First-principles data

Within GFN1-xTB (tight binding), monoclinic CGe3Si4 (Pm, #6) is found to have a calculated band gap E_g of 0.00 eV.
orthorhombic Hf2O8SiZr (Pmm2, #25) was studied in PBEsol, where its calculated band gap E_g equals 1.79 eV.
Within PBEsol, rhombohedral ordered ZnGa0.5Al1.5O4 (R-3m, #166) is found to have a calculated band gap E_g of 3.54 eV.
Within revPBE, MgCd2O3 (P-3m1) (+1% biaxial strain in the (0001) plane) is found to have a calculated band gap E_g of 0.59 eV.
SnGe2Si3N8 (C2) (-2% biaxial strain in the (001) plane) was studied in HSE06@PBE, where its calculated band gap E_g equals 3.75 eV.
Within rSCAN, tetragonal CInNZr (P4/mmm, #123) is found to have a calculated band gap E_g of 0.00 eV.
Within PBE, tetragonal PtCo2Si3 (platinum cobalt silicide) (P4/mmm, #123) is found to have a calculated band gap E_g of 0.00 eV.
Within GW (G0W0 from PBE), monoclinic ordered Mg0.75Zn0.25O (C2/m, #12) (-3.6% biaxial strain in the (001) plane) is found to have a calculated band gap E_g of 5.90 eV.
Within HSE06, monoclinic ordered Sc0.6Ga0.4N (C2/m, #12) is found to have a calculated band gap E_g of 2.29 eV.
Within HSE06@PBE, trigonal ordered MoS1.5Se0.5 (P3m1, #156) (+3.6% uniaxial strain along [1-100], other dimensions held) is found to have a calculated band gap E_g of 1.05 eV. When MoS1.5Se0.5 (alloy, P63/mmc) is measured, the optical gap is 1.79 eV (1 layer, photoluminescence).
rhombohedral ordered Cd0.5Zn0.5Se (R3m, #160) was studied in HSE06@PBE, where its calculated band gap E_g equals 1.43 eV. In experiments on Cd0.5Zn0.5Se (alloy, F-43m), the band gap is 2.1 eV (experimental value quoted from Adachi's 2009 compilation).
Within PBE, SnZnTe2 (I4/mcm) is found to have a calculated band gap E_g of 0.00 eV.
Within r2SCAN, monoclinic ordered Sn0.5Ge0.5Te (C2/m, #12) is found to have a calculated band gap E_g of 0.18 eV.
Within HSE06, trigonal PbMg2Se3 (lead magnesium selenide) (P-3m1, #164) is found to have a calculated band gap E_g of 1.63 eV.
Within PBE, monoclinic ordered Zr0.25Ti0.75Si0.5Ge0.5 (Pm, #6) (+1.6% biaxial strain in the (010) plane) is found to have a calculated band gap E_g of 0.00 eV.
Within GLLB-SC, a 2D sheet of MoS3Se3W2 is found to have a calculated band gap E_g of 2.18 eV.
Within PBEsol, trigonal Be2CCaS (P3m1, #156) is found to have a calculated band gap E_g of 1.15 eV.
CdSn2GeO4 (Cm) was studied in GW (G0W0 from PBE), where its calculated band gap E_g equals 1.60 eV.
Within PBE+D3(BJ), trigonal ordered In0.5Ga0.5S0.5Se0.5 (P3m1, #156) (+2.4% biaxial strain in the (0001) plane) is found to have a calculated band gap E_g of 0.16 eV.
Within PBEsol, trigonal ordered Mg0.25Cd0.25Zn0.5O (P3m1, #156) is found to have a calculated band gap E_g of 0.53 eV.
Within HSE06, monoclinic TaNbS5 (tantalum niobium sulfide) (Pm, #6) is found to have a calculated band gap E_g of 0.00 eV.
WSSe (P-3m1) (-0.75% uniaxial strain along [11-20]) was studied in GFN1-xTB (tight binding), where its calculated band gap E_g equals 1.44 eV. Measurements on WSSe (P3m1) find an optical gap of 1.9 eV (film, 1 layer, 0 K, photoluminescence).
Within HSE06, orthorhombic germanous oxide (Cmc2_1, #36) (at 2 GPa) is found to have a calculated band gap E_g of 2.50 eV.
4H-carborundum was studied in r2SCAN, where its calculated band gap E_g equals 2.63 eV. Experimentally, SiC (P63mc) has a band gap of 3.2 eV (4H, scanning tunnelling spectroscopy).